crystal; space group; system; theory; remark; result; measured
triclinic SrCu2SiS3Se; P1; (001) in-plane biaxial strain of -0.8%; r²SCAN+D4; -; "⟨ε∞⟩ 6.009; orientationally averaged refractive index in the long-wavelength limit 2.451"; -
cubic Be3HgTe4; P-43m; (110) in-plane biaxial strain of -3%; DFT (PBEsol); doubtful; "⟨ε∞⟩ 9.616; orientationally averaged refractive index in the long-wavelength limit 3.101"; -
monoclinic NaInTe2; C2; -; DFT (PBEsol); doubtful; "⟨ε∞⟩ 9.040; orientationally averaged refractive index in the long-wavelength limit 3.007"; -
orthorhombic Ba2WO5; Pnma; +1.2% strain applied along the [100] axis; r2SCAN meta-GGA; -; "⟨ε∞⟩ 4.200; orientationally averaged refractive index in the long-wavelength limit 2.050"; -
monoclinic AlGaP2O8; C2; -; r²SCAN+D3(BJ)-ATM; -; "⟨ε∞⟩ 2.350; orientationally averaged refractive index in the long-wavelength limit 1.533"; -
tetragonal Ta2SbAsO10; P-4; -; DFT-LDA; -; "⟨ε∞⟩ 4.623; orientationally averaged refractive index in the long-wavelength limit 2.150; refractive index difference ne − no 0.035"; -
tetragonal Ba2LuAgO4; P4/mmm; -; DFT (PBEsol); -; "⟨ε∞⟩ 4.705; orientationally averaged refractive index in the long-wavelength limit 2.169"; -
orthorhombic YLuO3; Pnma; (001) in-plane biaxial strain of +3%; r²SCAN+D3(BJ)-ATM; -; "⟨ε∞⟩ 4.121; orientationally averaged refractive index in the long-wavelength limit 2.030"; -
K3Rh3TeSe5; Cm; -; DFT (PBEsol); doubtful; "⟨ε∞⟩ 13.30; orientationally averaged refractive index in the long-wavelength limit 3.647"; -
tetragonal CuAl3P2Se2; P-4m2; (001) in-plane biaxial strain of +2%; r2SCAN meta-GGA; doubtful; "⟨ε∞⟩ 7.206; orientationally averaged refractive index in the long-wavelength limit 2.684"; -
rhombohedral Sc4Ga3N7; R3m; in the Sc4In3N7 lattice; DFT (PBEsol); doubtful; "⟨ε∞⟩ 10.77; orientationally averaged refractive index in the long-wavelength limit 3.282"; -
orthorhombic HfSnO4; Pnc2; -; HLE16; -; "⟨ε∞⟩ 4.144; orientationally averaged refractive index in the long-wavelength limit 2.036"; -
tetragonal SrTiO3; I4/mcm; -; PBEsol+U+D3(BJ)-ATM; -; "⟨ε∞⟩ 5.696; orientationally averaged refractive index in the long-wavelength limit 2.387; refractive index difference ne − no 0.006"; "SrTiO3 (Pm-3m): electronic permittivity = 5.8 (powder, infrared reflectivity fit); SrTiO3 (cubic, Pm-3m): refractive index = 2.38 (at 656.3 nm); SrTiO3 (phase not stated): size of the birefringence = 0.001 (single crystal, 99% 18O-substituted, ferroelectric, approximate low-temperature maximum, zero field, rotating analyzer)"
K2ThAu2Te4; C2/m; -; r2SCAN meta-GGA; doubtful; "⟨ε∞⟩ 6.969; orientationally averaged refractive index in the long-wavelength limit 2.640"; -
orthorhombic K2Se; Fdd2; -; DFT (PBEsol); -; "⟨ε∞⟩ 3.654; orientationally averaged refractive index in the long-wavelength limit 1.912; wavenumber of the lowest-lying optical phonon at the Brillouin zone centre (negative if imaginary) 21.44 1/cm"; -
rhombohedral Zn2Cd3S3Se2; R3m; -; r2SCAN meta-GGA; doubtful; "⟨ε∞⟩ 6.001; orientationally averaged refractive index in the long-wavelength limit 2.450"; -